Simulation summary

[hybrid DFT (HSE06)] NbTiGe (I4/mmm, tetragonal): volume = 16.2 Å³/atom
[MACE-MPA-0 (machine-learned potential)] Ga5As4Sb (I-4m2, tetragonal): volume = 24.8 Å³/atom
[mBEEF] Sc3SeP2 (Immm): volume = 19.4 Å³/atom
[DFT (r2SCAN)] CsCuS (Cmcm, orthorhombic), +1.2% strain applied along the [010] axis: volume = 33.9 Å³/atom
[SCAN+rVV10] full-Heusler ScPd2Sn, +3% strain applied along the [001] axis: volume = 17.2 Å³/atom [observed: unstrained ScPd2Sn (Fm-3m): volume = 17.19 Å³/atom (diffraction)]
[HISS] FeCo2InGa3 (C2/m, monoclinic) (remark: doubtful): volume = 15.8 Å³/atom
[hybrid DFT (HSE06)] CsBiS2 (R3m, rhombohedral): volume = 30.6 Å³/atom
[r2SCAN+D3(BJ)] NaTaOCl4 (C2, monoclinic): volume = 22.4 Å³/atom